First-principles data

Cu₂HfSi₂ (space group #139) by PBEsol, at 300 K with vibrations -> V(300 K) from PBEsol including phonons 14.03 Å^3/atom
Bi₃NiZr₅ (space group #193) by PBEsol, at 300 K with vibrations -> V(300 K) from PBEsol including phonons 21.38 Å^3/atom
AsNbSi (space group #129) by PBEsol, at 300 K with vibrations -> V(300 K) from PBEsol including phonons 15.98 Å^3/atom; vs lab value: volume = 16.04 Å³/atom (diffraction)
P₇V₁₂ (space group #174) by PBEsol, at 300 K with vibrations -> V(300 K) from PBEsol including phonons 12.45 Å^3/atom
Ga₇Li₅Pd₄Zn₂ (space group #164) by PBEsol, at 300 K with vibrations -> V(300 K) from PBEsol including phonons 14.19 Å^3/atom
Ag₂Si₂Tb (space group #139) by PBEsol, at 300 K with vibrations -> V(300 K) from PBEsol including phonons 18.10 Å^3/atom; vs lab value: volume = 18.29 Å³/atom (diffraction)
Au₂CaSi₂ (space group #139) by PBEsol, at 300 K with vibrations -> V(300 K) from PBEsol including phonons 18.82 Å^3/atom; vs lab value: volume = 18.70 Å³/atom (diffraction)
Bi₃PdZr₅ (space group #193) by PBEsol, at 300 K with vibrations -> V(300 K) from PBEsol including phonons 21.87 Å^3/atom
RuSi₂Zr₂ (space group #127) by PBEsol, at 300 K with vibrations -> V(300 K) from PBEsol including phonons 16.46 Å^3/atom
BaPtSn3 (space group I4mm) by PBEsol, at 300 K with vibrations -> V(300 K) from PBEsol including phonons 26.75 Å^3/atom
inverse perovskite Ba₃OPb by PBEsol, at 300 K with vibrations -> V(300 K) from PBEsol including phonons 32.28 Å^3/atom; vs lab value: volume = 32.54 Å³/atom (diffraction)
N₃Nd₂Th (space group #139) by PBEsol, at 300 K with vibrations -> V(300 K) from PBEsol including phonons 16.85 Å^3/atom
BiHgNa (space group #216) by PBEsol, at 300 K with vibrations -> V(300 K) from PBEsol including phonons 29.06 Å^3/atom
B₃Ga₂Mo₃Zn (space group #63) by PBEsol, at 300 K with vibrations -> V(300 K) from PBEsol including phonons 11.57 Å^3/atom
LaOOsP (space group #129) by PBEsol, at 300 K with vibrations -> V(300 K) from PBEsol including phonons 17.11 Å^3/atom
B₂Ru₂Y (space group #139) by PBEsol, at 300 K with vibrations -> V(300 K) from PBEsol including phonons 14.22 Å^3/atom
Zr3Tc3Si2B (space group P-62m) by PBEsol, at 300 K with vibrations -> V(300 K) from PBEsol including phonons 15.02 Å^3/atom
BaCu₂O₅Sm (space group #123) by PBEsol, at 300 K with vibrations -> V(300 K) from PBEsol including phonons 12.59 Å^3/atom
SmPaC2 (space group R-3m) by PBEsol, at 300 K with vibrations -> V(300 K) from PBEsol including phonons 16.86 Å^3/atom
Ge₁₂Pt₄Y (space group #204) by PBEsol, at 300 K with vibrations -> V(300 K) from PBEsol including phonons 18.92 Å^3/atom
IrTe₃Zr₃ (space group #176) by PBEsol, at 300 K with vibrations -> V(300 K) from PBEsol including phonons 28.66 Å^3/atom
B₂Nb (space group #166) by PBEsol, at 300 K with vibrations -> V(300 K) from PBEsol including phonons 9.81 Å^3/atom
Th2MoC2 (space group I4/mmm) by PBEsol, at 300 K with vibrations -> V(300 K) from PBEsol including phonons 18.48 Å^3/atom
AlNdSi (space group #109) by PBEsol, at 300 K with vibrations -> V(300 K) from PBEsol including phonons 21.32 Å^3/atom